DFT results

Crystal  Space group  Functional  Result  experiment
Zr$_2$Pt$_3$AgSb$_3$  Imm2, no. 44  HSE  calculated direct gap E$_g$^dir 0.91 eV  -
ZnV$_2$TeO$_8$  P$\bar{4}$, no. 81  HSE  calculated direct gap E$_g$^dir 4.72 eV  -
CsCuS$_4$  C2/c, no. 15  HSE  calculated direct gap E$_g$^dir 2.30 eV  -
NaWB$_3$O$_8$  P1, no. 1  r²SCAN  calculated direct gap E$_g$^dir 3.57 eV  -
SrI2  Pnma  rev-vdW-DF2  calculated direct gap E$_g$^dir 3.64 eV  -
Li$_2$CuSb  F$\bar{4}$3m, no. 216  HSE  calculated direct gap E$_g$^dir 1.85 eV  -
Ag2Se  Cmcm  HSE  calculated direct gap E$_g$^dir 1.46 eV; calculated density 6.65 g/cm³  Ag2Se (P212121): band gap = 0.2 eV (polycrystal), density = 8.216 g/cm³ (288 K)
LiLuCl$_4$  I4$_1$/a, no. 88  HSE  calculated direct gap E$_g$^dir 6.29 eV  -
BaPtH6  R-3m, No. 166  HSE  calculated direct gap E$_g$^dir 4.17 eV  -
sodium hydride  Fm$\bar{3}$m, no. 225  HSE  calculated direct gap E$_g$^dir 5.81 eV  -
NaCdSb  Pnma, no. 62  HSE06+D3  calculated direct gap E$_g$^dir 0.52 eV; calculated density 5.69 g/cm³; energy relative to the most stable decomposition products 19 meV per atom  -
elpasolite K2NaScF6  Fm-3m  HSE  calculated direct gap E$_g$^dir 9.29 eV  -
PdSiSe  Pca2$_1$, no. 29  HSE  calculated direct gap E$_g$^dir 0.93 eV  -
Ca$_3$Ga$_2$Si$_3$O$_{12}$ garnet  -  HSE  calculated direct gap E$_g$^dir 6.44 eV  -
Zn$_2$InAsSe$_2$  P3m1, no. 156  HSE  calculated direct gap E$_g$^dir 1.12 eV  -
antifluorite Rb2O  Fm-3m  HSE  calculated direct gap E$_g$^dir 3.50 eV  -